Crystal; Space group; Case; observed; Method; Calculated direct band gap [eV]
anatase-type O2Zr; -; -0.5% [001] uniaxial strain; unstrained O2Zr (monoclinic, P21/c): smallest direct gap = 5.3 eV (electron energy loss spectroscopy); HSE06@PBE; 6.105
monoclinic Cs2F2GaH4Li; C2/m; -; -; GW (G0W0 from PBE); 4.858
diaspore-type GaHO2; -; +1.5% [010] uniaxial strain; GaHO2 (Pnma): band gap = 4.9 eV (nanostructure, UV-vis absorption); GGA-PBEsol; 3.566
hexagonal O2Sn; P6222; -; O2Sn (rutile, P42/mnm): band gap = 3.8 eV (powder, UV-vis-NIR diffuse reflectance); HSE; 3.513
rhombohedral SSeZn2; R3m; -; -; GGA-PBEsol; 1.423
β-N4Si3; P63/m; initial symmetry P63/m; N4Si3 (Fd-3m): band gap = 4.85 eV (powder, soft X-ray emission and absorption); B3LYP; 6.508
hexagonal AsB; P-6m2; -; AsB (F-43m): smallest direct gap = 4.12 eV (298 K, ellipsometry); HSE03; 0.972
NaI; Fm-3m; -1% biaxial strain in the (111) plane; unstrained NaI (rock salt, Fm-3m): band gap = 5.9 eV (mostly low-temperature values); TPSS; 3.901